Simulation summary

Formula & Space group & System & Theory & Remark & Result & experiment \\
\hline
Mo2ReSSe5 & Cm & at 8 GPa & r2SCAN+D3(BJ) & - & lattice parameter a 5.514 Å; unit-cell parameter b 9.570 Å; unit cell dimension c 6.315 Å; density 8.380 g/cm^3; mean nearest-neighbour distance 2.437 Å; shortest Se–neighbor distance in the first coordination shell 2.490 Å & - \\
C52H46S4 & P-1 & - & HSE06+D3 & doubtful & hole effective mass (harmonic mean over directions) 9.175 m₀ & - \\
Cu3AlTi & R-3m, no. 166 & R-3m atomic arrangement with 37% mixed pairs & BEEF-vdW & doubtful: it includes the strain energy of another functional's geometry & enthalpy of formation -0.09 eV atom⁻¹ & - \\
Ag2ZnGa2S5 & Cm & - & HSE06 & - & calculated E_g 1.69 eV & - \\
TiZr2HfO8 & C222, no. 21 & biaxial ε_∥ = +3%, (010) plane & GW (G0W0@r2SCAN) & - & calculated E_g (direct) 4.534 eV & - \\
ordered Si0.75Ge0.25C & Cm, no. 8 & Cm atomic arrangement with 42% mixed pairs & HSE06 & - & calculated E_g 2.94 eV & - \\
PtNi2IrSc2 & C2/c, no. 15 & sheared by +2.25% between the [001] and [010] axes & r²SCAN & - & density of states N(E) averaged over approximately E_F ± 0.4 eV 0.820 states/eV per atom; E(ε) − E(0) 1.858 meV/atom; shear stress component 1.735 GPa & - \\
InZnY & P63/mmc, no. 194 & - & AM05 & - & density of states N(E) averaged over approximately E_F ± 0.2 eV 0.574 states/eV per atom & - \\
K3AsS4 & I-42m, no. 121 & - & LAK & doubtful: it includes the strain energy of another functional's geometry & enthalpy of formation -0.98 eV atom⁻¹ & - \\
KNaLiAg3P2 & R3m & - & PBEsol & - & hole effective mass (harmonic mean over directions) 0.197 m₀; median of the optical transition energies 2.121 eV & - \\
Nb2ZrSiC4 & R3m, no. 160 & - & PET-OMat-S (machine-learned potential) & - & frequency of the lowest Γ-point optical mode (negative values denote imaginary frequencies) 46.86 cm⁻¹ & - \\
MoWIr6Ge8 & R3 & - & HSE06 & - & calculated E_g 0.00 eV & - \\
C4O2S4 & P21/c & - & LDA & - & calculated E_g (direct) 2.453 eV & - \\
Ge4SiC3 & Pmm2, no. 25 & under an applied pressure of 4 GPa & rev-vdW-DF2 & - & calculated E_g 0.00 eV & - \\
C24H28N2O4 & C2/c, no. 15 & under an applied pressure of 2 GPa & rVV10 & - & atomic volume 8.1 A^3/atom & C24H28N2O4 (C2/c) at ambient pressure: volume 9.47 Å³/atom (173 K, diffraction) \\
ThK4S4 & C2/m, no. 12 & - & HSE06 & - & K_0 22 GPa & - \\